[HSE12s] monoclinic Sr₂SnO₂S₂ [C2/m, #12]: calculated direct gap Eg,dir = 3.717 eV
[HISS] orthorhombic CoPt₃Ni₄ [Imm2, #44], -1% biaxial strain parallel to (100) (remark: doubtful: the cells may be in different spin or electronic states, so their differences needn't come from the stated change): net magnetization = 0.84 μB per atom
[DFT-PBEsol] orthorhombic Ca₄La₄Sb₃As [Amm2, #38]: near-Fermi-level density of states (DOS, window half-width ≈ 0.4 eV) = 0.693 states/eV per atom
[DFT-PBEsol] monoclinic LiBi₄Ta₃O₁₄ [C2/c, #15]: E_form = -2.19 eV/atom
[HSE06+D3] tetragonal NICl₆ [P4̄2₁m, #113]: calculated band-gap energy = 2.72 eV
[DFT-HSE06] rhombohedral Ba₄O₃ [R3̄m, #166], under 4 GPa: calculated band-gap energy = 0.00 eV
[r2SCAN+rVV10] tetragonal Zr₄MnPd₃ [P4/mmm, #123]: near-Fermi-level density of states (DOS, window half-width ≈ 0.2 eV) = 0.867 states/eV per atom
[DFT-PBEsol] AlB2-type MgB2 [P6/mmm]: volume = 9.5 Å3/atom [observed: volume 9.68 Å³/atom (diffraction)]